Calculated properties

Within SevenNet-l3i5 (machine-learned potential), tetragonal Hf₂ZrSnO₈ (space group P4̄m2, no. 115) (remark: without LO-TO splitting) is found to have a highest zone-center phonon frequency of 664 cm-1. Within DFT (PBEsol), RuIr (space group P4/mmm) (remark: without LO-TO splitting) is found to have a highest zone-center phonon frequency of 180 cm-1. tetragonal InLiO (space group P4/mmm, no. 123) was studied in PET-MAD-S 1.6 (machine-learned potential) (remark: without LO-TO splitting), where its highest zone-center phonon frequency equals 364 cm-1. Within WC, vacancy-ordered double perovskite Cs₂SnI₆ (under biaxial strain of -3% in the (001) plane, other dimensions fixed) (remark: without LO-TO splitting) is found to have a highest zone-center phonon frequency of 173 cm-1. tetragonal Co₂PtNi₉ (space group P4/mmm, no. 123) was studied in MACE-MPA-0 (machine-learned potential) (remark: without LO-TO splitting), where its highest zone-center phonon frequency equals 257 cm-1. Within MACE-MPA-0 (machine-learned potential), trigonal TiMoN₂ (space group P3̄m1, no. 164) (at 5 GPa) (remark: without LO-TO splitting) is found to have a highest zone-center phonon frequency of 564 cm-1. Within optB88-vdW, MoSTe (space group R3m) (-1.6% biaxial strain in the (0001) plane) (remark: without LO-TO splitting) is found to have a highest zone-center phonon frequency of 402 cm-1. Within DFT (r2SCAN), tetragonal AgGaSeTe (space group P4/mmm, no. 123) (remark: without LO-TO splitting) is found to have a highest zone-center phonon frequency of 160 cm-1. Experiment gives Si0.5Ge0.5 (diamond-type random alloy, Fd-3m) a highest zone-centre phonon of 490 cm⁻¹ (film, 300 K, Raman scattering). trigonal SiGe (space group P3m1, no. 156) was studied in PET-OMAD-S (machine-learned potential) (remark: without LO-TO splitting), where its highest zone-center phonon frequency equals 473 cm-1. orthorhombic Mn₂NiCo (space group Pmm2, no. 25) was studied in MEAM (force field) (remark: without LO-TO splitting), where its highest zone-center phonon frequency equals 262 cm-1. orthorhombic HfWSi₄ (space group F222, no. 22) was studied in PET-MAD-S 1.6 (machine-learned potential) (remark: without LO-TO splitting), where its highest zone-center phonon frequency equals 416 cm-1. As measured, BaZrO3 (Pm-3m) has a highest zone-centre phonon of 516 cm⁻¹ (cubic perovskite, single crystal, infrared reflectivity with Kramers-Kronig analysis). Within revPBE, cubic perovskite BaZrO₃ (remark: without LO-TO splitting) is found to have a highest zone-center phonon frequency of 461 cm-1. When SnO2 (P42/mnm) is measured, the highest zone-centre phonon is 776 cm⁻¹ (rutile, B2g Raman). cassiterite (SnO₂) was studied in DFT-LDA (remark: without LO-TO splitting), where its highest zone-center phonon frequency equals 749 cm-1. Within rev-vdW-DF2, trigonal Hf₃S₄Se₂ (space group P3̄m1, no. 164) (remark: without LO-TO splitting) is found to have a highest zone-center phonon frequency of 323 cm-1. Measurements on unstrained BP (zinc blende, F-43m) find a highest zone-centre phonon of 794 cm⁻¹ (300 K, Raman scattering). wurtzite BP (space group P6₃mc, no. 186) (+2% (0001) biaxial strain) was studied in DFT (PBE) (remark: without LO-TO splitting), where its highest zone-center phonon frequency equals 774 cm-1. monoclinic RuNiSi₂ (space group P2₁, no. 4) was studied in SevenNet-l3i5 (machine-learned potential) (remark: without LO-TO splitting), where its highest zone-center phonon frequency equals 394 cm-1.